Simulation summary

r2SCAN gives monoclinic Co2VSe3 [P21/m, #11] a volume of 20.5 Å^3/atom.
r²SCAN0 predicts that Ba3BiMg8(PO4)8 [P-1] has a volume of 14.2 Å^3/atom.
r2SCAN predicts that monoclinic Zr6Cr7 [C2/m, #12] has a volume of 18.2 Å^3/atom.
r²SCAN+U+rVV10 gives orthorhombic SrMn2F6 [Pnma, #62] a volume of 14.2 Å^3/atom.
HSE06 predicts that orthorhombic MgZn2Se3 [Imm2, #44] has a volume of 24.2 Å^3/atom.
r²SCANh gives orthorhombic Hf7TiSn8O32 [Fmmm, #69] a volume of 12.1 Å^3/atom.
r2SCAN gives rhombohedral SrAl2Sb2O7 [R-3, #148] a volume of 16.1 Å^3/atom.
r2SCAN predicts that AgCd2GaS4 [I-42m] has a volume of 23.4 Å^3/atom. Experimentally, AgCd2GaS4 (Pmn21) has a volume of 23.30 Å³/atom (293 K, diffraction).